Calculated properties

crystal, symmetry, experiment, method, cell volume per atom [Å3/atom]
BeF48P16Pd3, "F-43m, no. 216", -, r²SCAN, 16.6
B2Co3Zr, "P6/mmm, no. 191", volume = 10.39 Å³/atom (diffraction), r²SCAN, 10.2
AgKPr2S4, "Cmcm, no. 63", -, r2SCAN+rVV10, 25.9
Au3Bi5Sb, "P31m, no. 157", -, r2SCAN+D4, 27.6